Computed values

## CeRu2Si2 (space group I4/mmm)
optB88-vdW results
volume per atom: 17.2 Å3/atom
experimental value: volume 17.15 Å³/atom (diffraction)

## Na$_{2}$In$_{2}$GeSe$_{6}$ (space group Cc)
PBE results
volume per atom: 30.5 Å3/atom
experimental value: volume 28.33 Å³/atom (293 K, diffraction)